First-principles data

Crystal; Symmetry; System; Method; Result; experimental value
TiOF₂; No. 148; -; r2SCAN; cell volume per atom 17.5 Å3/atom; -
LiTl2FeCl6; P4/mbm; transition: Néel; r2SCAN linear response, Monte Carlo; T_N (linear response) 225 K; -
WReB₈; No. 47; -; r2SCAN; magnetic moment 0.00 μB per atom; -
NiMnO(AsO₄); No. 15; -; a test of r2SCAN+U's magnetic order (no splitting calculated); average altermagnetic spin splitting (HSE06) 0.000 eV; -
MnPtF₆; No. 148; -; r2SCAN with spin-orbit coupling in second variation; orbital contribution μ_L to the moment of the most magnetic atom in r²SCAN -0.007 μ_B; -
ZrSe2S; P21/m; -; HSE06; "computed smallest direct band-gap energy E_g,dir 1.64 eV; crystallographic density D_x 4.80 g/cm3; energy above the convex hull of competing phases -15 meV atom⁻¹"; -
MgBe5P4; P2/m; -; diffusion Monte Carlo on cohesion (with LDA's fixed nodes); DMC atomization energy per atom 3.59 eV atom⁻¹; -
orthorhombic I; -; -; HSE06; computed band gap E_g 1.67 eV; band gap = 1.3 eV
AlVO₄; No. 82; -; r2SCAN; cell volume per atom 20.4 Å3/atom; -
Rb₂Ag₂GeS₄; No. 70; -; r2SCAN+rVV10; magnetic moment 0.00 μB per atom; -
NiBO3; R-3; -; PBE; cell volume per atom 8.5 Å3/atom; -
ScPt₂Al; No. 225; -; r2SCAN; bulk modulus K 169 GPa; -
Lu₃BeSiAsS₆; No. 173; -; r2SCANh; "computed smallest direct band-gap energy E_g,dir 2.76 eV; crystallographic density D_x 5.68 g/cm3; energy above the convex hull of competing phases 126 meV atom⁻¹"; -
chalcopyrite LiGaSe₂; -; -; HSEsol; magnetic moment 0.00 μB per atom; -
B1 BeO; -; -; r2SCAN; magnetic moment 0.00 μB per atom; -
NbBe₂C₂; No. 164; -; r2SCAN; "crystallographic density D_x 5.20 g/cm3; energy above the convex hull of competing phases 67 meV atom⁻¹; cohesive energy 6.21 eV atom⁻¹; density of states at the Fermi level 0.21 per eV per atom"; -
Rb₃CrI₃Cl₂; No. 15; -; the learned potential PET-OMATPES, at its own relaxed structure and not DFT's; "volume V after geometry optimisation with a machine-learned force field 38.54 Å3/atom; MLFF-predicted E_form after MLFF relaxation -1.571 eV atom⁻¹; MLIP energy above competing phases (MLIP-relaxed structures) 131 meV atom⁻¹"; -
RhPtGa; No. 62; -; r2SCAN; E_form -0.55 eV atom⁻¹; -
La3Fe5O12; R3; -; r2SCAN; computed smallest direct band-gap energy E_g,dir 1.16 eV; -
K₂LiAlH₆; No. 164; -; r2SCAN; weight fraction released as H₂ in the first step 3.13 %; -
Mo₂FeB₂; No. 127; -; PBE; cell volume per atom 10.5 Å3/atom; volume = 10.60 Å³/atom (diffraction)
SnS₄; No. 1; -; the RPA on formation and cohesion (on PBEsol's orbitals); cohesive energy in the random-phase approximation 3.04 eV atom⁻¹; -
CaCo₂Ni₃P₃; No. 63; -; r2SCAN; "crystallographic density D_x 6.17 g/cm3; energy above the convex hull of competing phases -12 meV atom⁻¹; cohesive energy 4.69 eV atom⁻¹; density of states at the Fermi level 0.36 per eV per atom"; -
Mg3ZnS4; P-43m; -; HSE06; computed band gap E_g 4.10 eV; -
RbZn2(BO3)Br2; R32; -; HSE06; "computed smallest direct band-gap energy E_g,dir 5.32 eV; crystallographic density D_x 3.36 g/cm3; energy above the convex hull of competing phases -24 meV atom⁻¹"; optical gap = 5.79 eV (UV absorption edge)
EuYB₂O₆; No. 225; -; r2SCAN; cell volume per atom 8.5 Å3/atom; -
Sr₂Si; No. 189; -; PBE; magnetic moment 0.00 μB per atom; -
NiO(OH); Pmn21; -; r2SCAN+U+rVV10; magnetic moment 0.25 μB per atom; -
Ca3Ag; Pnma; -; PBE; E_form -0.20 eV atom⁻¹; -
Co₂S₃; No. 60; -; PBE; magnetic moment 0.00 μB per atom; -
FeBe₂H₆; No. 162; -; r2SCAN; magnetic moment 0.00 μB per atom; -
LiYGe; No. 189; non-spin-polarized; r2SCAN; "shear modulus G 52 GPa; Young's modulus 122 GPa"; -